formula & symmetry & system & expt. & functional & remark & average volume per atom [Å³/atom] \\
\hline
trigonal PdTe$_2$ & P$\bar{3}$m1 & (10$\bar{1}$0) in-plane biaxial strain of -3% & unstrained PdTe2 (P-3m1): volume 23.90 Å³/atom (113 K, diffraction) & DFT-HSE06 & - & 23.6 \\
MgCo6GaC2 & Fm-3m & spins alternating (111) planes & - & DFT-PBEsol & - & 10.2 \\
tetragonal U$_2$Ir$_2$In & P4/mbm & - & - & DFT-r2SCAN & doubtful & 21.2 \\
tetragonal FeGe$_2$ & P4$_2$/mnm & - & - & DFT (LDA) & - & 15.9 \\
hexagonal Laves phase Mn$_2$Co$_3$Ge & - & (11$\bar{2}$0) in-plane biaxial strain of -1% & - & DFT-PBEsol & - & 11.8 \\
ZrZnPbAl & Pmmm & -2.4% biaxial strain in the (001) plane & - & DFT-r2SCAN & - & 19.2 \\
hexagonal Lu$_3$RuGa$_2$Zn$_3$ & P$\bar{6}$2m & - & - & r²SCAN+SOC & - & 18.5 \\
triclinic C$_{16}$H$_8$F$_6$O$_6$S$_2$ & P$\bar{1}$ & under an applied pressure of 6 GPa & C16H8F6O6S2 (P-1) at ambient pressure: volume 11.34 Å³/atom (100 K, diffraction) & r²SCAN+D3(BJ) & doubtful: the cell isn't fully relaxed & 9.0 \\
orthorhombic Ag$_2$CuAsSe$_4$ & Fmm2 & - & - & PET-MAD-S 1.6 (machine-learned potential) & - & 24.4 \\
monoclinic SnGe$_2$SSe$_5$ & Cm & (001) in-plane biaxial strain of +2.4% & - & r²SCAN+D3(BJ) & - & 24.3 \\
tetragonal CrNi$_2$Al & P4/mmm & - & - & DFT-PBEsol & - & 11.7 \\
rhombohedral NaLi$_2$Rh$_3$S$_6$ & R$\bar{3}$ & - & - & DFT-r2SCAN & - & 16.5 \\
PbMgSe2 & P4/mmm & - & - & MACE-MPA-0 (machine-learned potential) & - & 23.4 \\
cubic SrP$_6$ & Pm$\bar{3}$m & - & - & optB88-vdW & - & 29.4 \\
cubic IrRe$_3$ & Pm$\bar{3}$m & - & - & DFT-PBEsol & - & 14.4 \\
tetragonal Fe$_2$PdNi$_9$ & P4/mmm & - & - & EAM (force field) & - & 11.4 \\